Task: estimate the GGA-PBEsol result for trigonal Ni9Mg2Ge7 [P-3m1, No. 164].
Answer: calculated VBM–CBM gap 0.00 eV

Task: estimate the r²SCAN result for cubic Sn3Pb2Ba8Sb3O24 [Pm-3m, No. 221].
Answer: calculated VBM–CBM gap 0.00 eV

Task: estimate the r²SCAN result for tetragonal WTaB2 [I41md, No. 109].
Answer: calculated VBM–CBM gap 0.00 eV

Task: estimate the HSE result for rhombohedral ordered In0.5Ga0.5P [R3m, No. 160].
Answer: calculated VBM–CBM gap 1.59 eV
Measurements on In0.5Ga0.5P (phase not stated) find a band gap of 1.83 eV (p-type layer in tandem cell).

Q: What does HSE give for rhombohedral Ti3Mg2Bi4PbO15 [R3c, No. 161]?
A: The calculated VBM–CBM gap is 4.11 eV.

Task: estimate the HSE result for monoclinic Mo2BaNa2O8 [C2/c, No. 15].
Answer: calculated VBM–CBM gap 5.67 eV

Q: What does HSE give for orthorhombic Bi2O5Te [Cmc21, No. 36]?
A: The calculated VBM–CBM gap is 3.69 eV.
As measured, Bi2O5Te (Aem2) has a band gap of 3.21 eV.

Q: What does HSE give for triclinic Sr2RuC18H18Br6 [P-1, No. 2]?
A: The calculated VBM–CBM gap is 2.46 eV.

Task: estimate the an optimally tuned hybrid with spin-orbit coupling result for monoclinic K2Hf3O8 [P21/m, No. 11].
Answer: calculated VBM–CBM gap 5.82 eV

Q: What does HSE give for GdB3O6 [Ibam]?
A: The calculated VBM–CBM gap is 6.82 eV.

Task: estimate the HSE result for rhombohedral Bi2Ca3Te6 [R-3m, No. 166].
Answer: calculated VBM–CBM gap 1.35 eV

Q: What does an optimally tuned hybrid with spin-orbit coupling give for monoclinic V2Hg3O6 [P21/c, No. 14]?
A: The calculated VBM–CBM gap is 2.33 eV.

Task: estimate the r²SCAN result for monoclinic Al3SiP2ON7 [Pm, No. 6].
Answer: calculated VBM–CBM gap 3.10 eV

Q: What does HSE give for cubic K2CsP [Fm-3m, No. 225]?
A: The calculated VBM–CBM gap is 2.08 eV.

Task: estimate the DD-r²SCANH with spin-orbit coupling result for monoclinic Ga2TlKTe3 [P2/m, No. 10].
Answer: calculated VBM–CBM gap 1.59 eV

Task: estimate the HSE result for YTa7O19 [Pm].
Answer: calculated VBM–CBM gap 3.88 eV